Task: estimate the SevenNet-l3i5+D3(BJ) (machine-learned potential) result for ScGa2AlO6 [R3].
Answer: shear modulus (Hill average) 89.51 GPa, Young's modulus (Hill average) 233.6 GPa, elastic constant C11 354.9 GPa, elastic constant C12 170.1 GPa, elastic constant C13 117.2 GPa and elastic constant C33 297.9 GPa

Q: What does SevenNet-0 (machine-learned potential) give for TiGa3N4 [Pm-3m]?
A: The formation energy is -0.42 eV/atom.

In the lab, unstrained ZnTe (F-43m) shows a band gap of 2.26 eV (bulk).
Task: estimate the HSE06@PBE result for ZnTe [P6$_3$mc, #186] (+0.75% axial strain in the [11$\bar{2}$0] direction).
Answer: computed smallest direct gap 2.222 eV

Experimentally, Na5CoSO2 (P4/mmm) has a volume of 18.92 Å³/atom (diffraction).
Q: What does MACE-MPA-0 (machine-learned potential) give for Na5CoSO2 [P4/mmm]?
A: The volume is 19.5 Å³/atom.

Q: What does RPBE give for VTiCN [R3m] (-2% uniaxial strain along [1-100])?
A: The density of states within about 0.2 eV of the Fermi level is 0.399 states/eV per atom and the mean Fermi velocity is 4.408 10⁵ m/s.

Experimentally, unstrained Li8GeO6 (P63cm) has a volume of 9.37 Å³/atom (diffraction).
Task: estimate the PET-OMat-S (machine-learned potential) result for Li$_8$GeO$_6$ [P6$_3$cm, #185] (-1% axial strain in the [1$\bar{1}$00] direction).
Answer: volume 9.5 Å³/atom

Q: What does rSCAN give for HfGeO$_4$ [I$\bar{4}$m2, #119]?
A: The computed band gap is 3.66 eV.

Task: estimate the AM05 result for CuAl [Pm$\bar{3}$m, #221] (6 GPa).
Answer: density of states within about 0.2 eV of the Fermi level 0.292 states/eV per atom